HSE06@PBE run on ordered Mg0.125Zn0.875O (Cm, No. 8), biaxially strained by +0.8% in the (100) plane finished: calculated E_g (direct) = 2.820 eV
r2SCAN run on Pb3ZrSn2O9 (Cm) (remark: doubtful) finished: direction-averaged hole mass m_h (harmonic mean) = 0.987 m_0
MACE-MPA-0 (machine-learned potential) run on Cr2Co2C (R-3m) finished: single-crystal elastic constant C44 = 79.03 GPa, Poisson's ratio (Hill) = 0.313, v_L (polycrystal) = 6.634 km s⁻¹, v_t (polycrystal) = 3.463 km s⁻¹, θ_D^el = 532.4 K
SevenNet-l3i5 (machine-learned potential) run on Al4CO4 (Cmc21, No. 36) finished: atomic volume = 13 Å3/atom [measured: volume 12.46 Å³/atom (diffraction)]
revTPSS run on CoRhTi4 (P4/mmm, No. 123) (remark: doubtful: it includes the strain energy of another functional's geometry) finished: formation energy per atom = -0.5 eV/atom
MACE-MPA-0 (machine-learned potential) run on ordered Hg0.375Zn0.625S0.75Se0.25 (P3m1, No. 156), (0001) plane strained biaxially by +1.6%, remaining dimensions unchanged finished: strain energy per atom = 4.170 meV per atom, average in-plane stress (tensile positive) = 1.717 GPa
SOGGA run on CdZn7O8 (P3m1), +2% biaxial strain in the (11-20) plane (remark: doubtful: the gap is so narrow that the bands may be crossed or inverted) finished: calculated E_g (direct) = 0.086 eV
mTASK run on HfFe2Pd9 (P4/mmm) finished: net magnetization = 0.8 μ_B/atom
PBE0 run on CdPb2S4Sn (P4mm, No. 99), biaxially strained by +1.5% in the (001) plane finished: calculated E_g (direct) = 1.102 eV
PET-OMAD-S (machine-learned potential) run on Cu2GeP2 (I-42d, No. 122) finished: formation energy per atom = 0.0 eV/atom
PET-MAD-S 1.6 (machine-learned potential) run on ordered TiTa0.5Nb2.5 (P42/mmc, No. 131) (remark: without LO-TO splitting) finished: highest-frequency Γ mode without LO–TO splitting = 217 cm^-1
PBEsol run on AuHf2Pt3Zr2 (Pmm2, No. 25) finished: atomic volume = 18 Å3/atom
PBEsol run on MgO3Si post-perovskite (Cmcm, No. 63), uniaxial [100] strain of +1.2% (remark: doubtful) finished: direction-averaged hole mass m_h (harmonic mean) = 1.547 m_0
PBEsol run on C3Ge2Pb7 (Cm, No. 8) finished: atomic volume = 24 Å3/atom
MS2 run on C12H10Cl2CdN2O4 (P-1) (remark: doubtful: it includes the strain energy of another functional's geometry) finished: formation energy per atom = -0.4 eV/atom
PET-OMat-S (machine-learned potential) run on Hf2TaSi2 (P4/mbm) finished: Hill shear modulus = 105.5 GPa, Hill Young's modulus E_H = 261.2 GPa, single-crystal elastic constant C11 = 324.0 GPa, single-crystal elastic constant C12 = 100.1 GPa, single-crystal elastic constant C13 = 107.2 GPa, single-crystal elastic constant C33 = 233.1 GPa
PBEsol run on CaCoGa2Mg (P4/mmm, No. 123) finished: cell parameter a = 4.552 Å, c lattice constant = 4.697 Å, mass density = 4.483 g/cm³, avg. NN distance r_NN = 2.479 Å
BEEF-vdW run on Mg3Sc2Co2 (C2/m), on the lattice of Mg3Y2Co2 finished: density of states N(E) averaged over approximately E_F ± 0.2 eV = 0.719 states/eV per atom
vdW-DF3-opt2 run on Ba2Zn7In (P-4m2) finished: density of states N(E) averaged over approximately E_F ± 0.2 eV = 0.667 states/eV per atom
r2SCAN run on CoNiSb4V2 (P-3m1, No. 164), biaxially strained by +1.5% in the (0001) plane finished: atomic volume = 18 Å3/atom
HSE06 run on double perovskite La2LiNbO6, biaxially strained by +2.4% in the (001) plane finished: cell parameter a = 5.734 Å, b lattice parameter = 5.930 Å, c lattice constant = 9.616 Å, mass density = 5.968 g/cm³, avg. NN distance r_NN = 2.078 Å, smallest first-neighbour distance of lanthanum = 2.409 Å [measured: La2LiNbO6 (P21/c): a = 5.603, b = 5.763 Å (3.5 K, neutron powder diffraction, on the paper's own axes)]
rev-vdW-DF2 run on In3S4 (C2/m, No. 12), using the Bi3S4 cell parameters finished: density of states N(E) averaged over approximately E_F ± 0.2 eV = 0.201 states/eV per atom
r2SCAN run on TaNb5Mo6 (Immm), -1.5% biaxial strain in the (100) plane finished: cell parameter a = 4.632 Å, b lattice parameter = 6.346 Å, c lattice constant = 13.44 Å, mass density = 10.26 g/cm³, avg. NN distance r_NN = 2.742 Å, smallest first-neighbour distance of tantalum = 2.750 Å
HLE16 run on Cl5Cs2Tl (I4mm, No. 107), uniaxial [110] strain of -1.5% finished: direction-averaged hole mass m_h (harmonic mean) = 3.593 m_0